Computed values

MN12-SX gives Sr4Sb2O in No. 107 (+1% uniaxial strain parallel to [001]) a computed lowest direct bandgap of 1.751 eV.
DFT (PBEsol) gives Cu2ZrP2 in P-3m1 (+4.5% uniaxial strain along [0001], other dimensions held) a density of states within about 0.2 eV of the Fermi energy of 0.170 states/eV per atom, a strain energy per atom of 21.42 meV per atom and a σ (uniaxial, tension positive) of 9.720 GPa.
DFT (PBEsol) predicts that TiMo2Ru in No. 139 has a ΔH_f of -0.2 eV per atom.
revPBE0 gives CsLiTeCl6 in P312 (at 6 GPa) a computed lowest direct bandgap of 3.813 eV.
DFT (r2SCAN) predicts that magnesium metaphosphate in No. 162 has a hole effective mass (harmonic mean over directions) of 2.636 mₑ.
DFT (r2SCAN) predicts that TiSi3C4 in No. 115 has an a-axis lattice constant of 3.131 angstrom, a lattice parameter c of 8.993 angstrom, a D_calc of 3.393 g cm⁻³, an average nearest-neighbor distance of 1.908 angstrom, a shortest center-to-vertex distance in the Ti coordination polyhedron of 2.019 angstrom and a largest Ti–ligand distance in the first coordination shell of 2.019 angstrom.
hybrid DFT (HSE06) predicts that NbZn6Sn in No. 123 (remark: doubtful: it includes the strain energy of another functional's geometry) has a ΔH_f of 0.0 eV per atom.
DFT (r2SCAN) predicts that ScInBiO2 in No. 107 (under biaxial strain of +2.4% in the (001) plane) (remark: doubtful) has a largest Bi–ligand distance in the first coordination shell of 3.821 angstrom.
vdW-DF3-opt2 predicts that Ti4Ni4In2BiSb in No. 82 has a hole effective mass (harmonic mean over directions) of 0.938 mₑ and a formation energy referenced to the I-42d phases of Ti2Ni2InSb and Ti2Ni2InBi of 0.849 meV per atom.
r2SCAN50 gives ordered Cd0.625Hg0.375S in No. 156 (under biaxial strain of -1% in the (0001) plane) a computed energy gap of 3.7 eV.
DFT (PBEsol) predicts that Zr2TiN in Immm has a bulk elastic modulus of 149 GPa.
hybrid DFT (HSE06) predicts that wurtzite gallium monoarsenide in No. 186 (under biaxial strain of -3% in the (11-20) plane) has a (11-20) out-of-plane strain of 1.896 %.
PET-OMat-S (machine-learned potential) gives InGa5PBi5 in No. 25 a cell volume per atom of 32 Å3/atom.
DFT (r2SCAN) predicts that SbGa3N3As in No. 156 has a lowest optical phonon frequency at Γ (imaginary shown as negative) of 15.99 cm⁻¹.
DFT (LDA) predicts that Be2Zn2STe3 in No. 115 has a computed energy gap of 1.5 eV.
DFT (LDA) gives hafnium(IV) oxide in No. 29 a cell volume per atom of 11 Å3/atom. In experiments on HfO2 (P21/c), the volume is 11.53 Å³/atom (diffraction).
optB86b-vdW gives Hf2ZrTi3Nb3Pd3 in No. 35 (remark: doubtful: it includes the strain energy of another functional's geometry) a ΔH_f of -0.3 eV per atom.
PET-MAD-S 1.6 (machine-learned potential) predicts that Al4PAs2Sb in No. 25 has a lowest optical phonon frequency at Γ (imaginary shown as negative) of 72.60 cm⁻¹, a κ_l,avg (300 K) of 32.18 W/m-K and a directionally averaged lattice thermal conductivity at 300 K without isotope scattering of 32.52 W/m-K.
HISS predicts that RbLiMg3O4 in No. 8 has a bulk elastic modulus of 87 GPa.
DFT (LDA) gives SrHOI in No. 186 an electron effective mass m* of 0.31 mₑ.
DFT (PBEsol) gives FeNi5 in No. 187 a speed of sound (shear waves, polycrystal) of 3.158 km s⁻¹ and a Debye temperature (elastic) of 480.4 K.
DFT (PBEsol) predicts that zirconium trialuminide in No. 123 (remark: doubtful) has a mean Fermi velocity ⟨v_F⟩ of 4.473 10⁵ m/s and an ω_p ∥ c of 5.795 eV.
DFT (PBEsol) gives Zr6GaZn in No. 187 a ΔH_f of -0.2 eV per atom.
DFT (PBEsol) gives ordered Mg0.5Zn0.5Se in No. 122 (remark: without LO-TO splitting) a highest-frequency Γ mode without LO–TO splitting of 291 cm⁻¹.
hybrid DFT (HSE06) predicts that NbCu2Pt in No. 123 has a computed energy gap of 0.0 eV.
MACE-MPA-0 (machine-learned potential) predicts that Nb2Sn in No. 69 has a cell volume per atom of 19 Å3/atom.
AM05+U gives Cu2CdSiS2Te2 in C2 (+2% uniaxial strain along [001]) a cell volume per atom of 23 Å3/atom.
hybrid DFT (HSE06) predicts that VPt3 in No. 221 (-1.5% uniaxial strain parallel to [001]) has a cell volume per atom of 15 Å3/atom. As measured, unstrained VPt3 (Pm-3m) has a volume of 14.59 Å³/atom (diffraction).
DFT (PBEsol) gives HgSc2Se4 in No. 111 a ΔH_f of -1.0 eV per atom.
MACE-MPA-0 (machine-learned potential) predicts that CoPt3Si8 in No. 221 has a ΔH_f of -0.4 eV per atom.
r2SCAN+SOC gives TiNbPt6 in No. 123 a computed energy gap of 0.0 eV.
GFN1-xTB (tight binding) predicts that Cu7Ge in No. 225 (remark: without LO-TO splitting) has a highest-frequency Γ mode without LO–TO splitting of 147 cm⁻¹.